First-principles data

crystal & space group & system & method & remark & result & expt. \\
\hline
ZrIrLiAl & F$\bar{4}$3m, no. 216 & - & DFT-PBEsol & - & B$_{0}$ 147 GPa & - \\
AgCdBi & C2/m, no. 12 & in the AgZnBi lattice & MACE-MPA-0 (machine-learned potential) & without LO-TO splitting & highest optical phonon frequency at Γ 164 cm^-1 & - \\
Sr2CuGa & R3m & - & hybrid DFT (HSE06) & - & near-Fermi-level density of states (DOS, window half-width ≈ 0.2 eV) 0.674 states/eV per atom & - \\
Ca$_{3}$GeF$_{2}$ & Cmcm, no. 63 & in the Ca$_{3}$SnF$_{2}$ lattice & PET-MAD-S 1.6 (machine-learned potential) & without LO-TO splitting & highest optical phonon frequency at Γ 407 cm^-1 & - \\
CaSnSe2 & P4/mmm & - & SevenNet-l3i5 (machine-learned potential) & without LO-TO splitting & highest optical phonon frequency at Γ 163 cm^-1 & - \\
Y$_{2}$RuAgC & P4/mmm, no. 123 & - & hybrid DFT (HSE06) & - & lowest optical-branch frequency at the BZ center (negative for an imaginary mode) 53.17 cm^-1 & - \\
AuAg$_{2}$Sn & P3m1, no. 156 & - & PET-OMat-S (machine-learned potential) & without LO-TO splitting & highest optical phonon frequency at Γ 148 cm^-1 & - \\
In$_{3}$GaSb$_{4}$ & I$\bar{4}$2m, no. 121 & - & MS-PBEl & - & enthalpy of formation -0.1 eV per atom & - \\
MoPt & Amm2, no. 38 & - & hybrid DFT (HSE06) & - & near-Fermi-level density of states (DOS, window half-width ≈ 0.2 eV) 0.530 states/eV per atom & - \\
BaCa2SrTaNbO9 & P3m1 & - & MACE-MPA-0 (machine-learned potential) & - & enthalpy of formation -3.0 eV per atom & - \\
SrSc$_{2}$O$_{4}$ & Ama2, no. 40 & (010) biaxial strain, ε = +0.5% & r2SCAN+SOC & - & volume 17 Å³ per atom & - \\
MgYCo$_{4}$ & F$\bar{4}$3m, no. 216 & - & DFT-PBEsol & - & near-Fermi-level density of states (DOS, window half-width ≈ 0.2 eV) 1.269 states/eV per atom; spin polarization near the Fermi level -71.86 %; maximum site-projected spin moment 1.301 μ_B & ordered moment = 1 μB (for Co, spontaneous magnetization per Co atom) \\
CoNi3Cu2 & P3m1 & - & EAM (force field) & - & B$_{0}$ 151 GPa & - \\
Na2InAlSe2S2 & C2 & - & r2SCAN+SOC & - & m$_{h}$* (harmonic average over directions) 0.700 m_e; ΔE$_{mix}$ vs. I$\bar{4}$ Na$_{2}$InAlSe$_{4}$ and I$\bar{4}$ Na$_{2}$InAlS$_{4}$ 2.438 meV atom⁻¹ & - \\
K$_{2}$NaTaO$_{8}$ & I$\bar{4}$2m, no. 121 & - & DFT-PBEsol & - & volume 14 Å³ per atom & - \\
CaAl$_{2}$S$_{4}$ & I422, no. 97 & - & DD-RSH-CAM & - & calculated E$_{g}$^dir 5.473 eV & CaAl2S4 (Fddd): optical gap = 4.83 eV (at 13 K, by optical absorption, on a single crystal) \\
Y2RhSi2 & P4/mbm & - & r2SCAN+rVV10 & - & calculated band gap 0.0 eV & - \\
Sn$_{3}$PbGe$_{8}$ & Cm, no. 8 & - & DFT (r2SCAN) & - & near-Fermi-level density of states (DOS, window half-width ≈ 0.4 eV) 0.103 states/eV per atom; G$_{VRH}$ 34.98 GPa; Young's modulus E in the Hill approximation 86.62 GPa; highest Γ-point phonon frequency of the simulation cell 274.1 cm^-1; ΔE$_{mix}$ vs. Imma SnGe$_{2}$ and Imma PbGe$_{2}$ 7.742 meV atom⁻¹; ν$_{H}$ 0.238 & - \\
Mg3ZnS4 & R-3m & - & DFT-PBEsol & - & volume 17 Å³ per atom & - \\
CuAgAl$_{2}$Se$_{2}$Te$_{2}$ & P1, no. 1 & - & r2SCAN+SOC & - & enthalpy of formation -0.6 eV per atom & - \\
MnCoSi4 & P4/mmm & - & DFT-PBEsol & - & volume 12 Å³ per atom & - \\
O8P2SrTi & P-3 & - & hybrid DFT (HSE06) & - & enthalpy of formation -2.8 eV per atom & - \\
ScIrGa$_{2}$ & Cmcm, no. 63 & pressure: 3 GPa & DFT (LDA) & - & calculated band gap 0.0 eV & - \\
La$_{3}$CoSb & Pm$\bar{3}$m, no. 221 & - & hybrid DFT (HSE06) & without LO-TO splitting & highest optical phonon frequency at Γ 132 cm^-1 & - \\
Mo$_{2}$RuCu & Cmmm, no. 65 & - & DFT-PBEsol & - & volume 14 Å³ per atom & - \\
MgCuZnCdSe4 & I-4 & at 6 GPa & r2SCAN+D4 & - & near-Fermi-level density of states (DOS, window half-width ≈ 0.2 eV) 0.587 states/eV per atom & - \\
In$_{2}$AlSb$_{3}$ & Cm, no. 8 & - & hybrid DFT (HSE06) & - & volume 26 Å³ per atom & - \\
Nb$_{2}$Ta$_{3}$ & C2/m, no. 12 & - & hybrid DFT (HSE06) & without LO-TO splitting & highest optical phonon frequency at Γ 178 cm^-1 & - \\
AlB$_{6}$N$_{4}$P$_{3}$ & R3m, no. 160 & (0001) biaxial strain, ε = +3% & GFN1-xTB (tight binding) & - & volume 10 Å³ per atom & - \\
Pb$_{5}$ZnSe$_{6}$ & C2/m, no. 12 & - & DFT (LDA) & - & m$_{e}$* 0.21 m_e & - \\
CdSb$_{2}$ & P$\bar{3}$m1, no. 164 & - & MS2 & - & calculated band gap 0.0 eV & - \\
KInO$_{2}$ & P6$_{3}$/mmc, no. 194 & - & r2SCAN+D4 & - & ε(0) 9 & - \\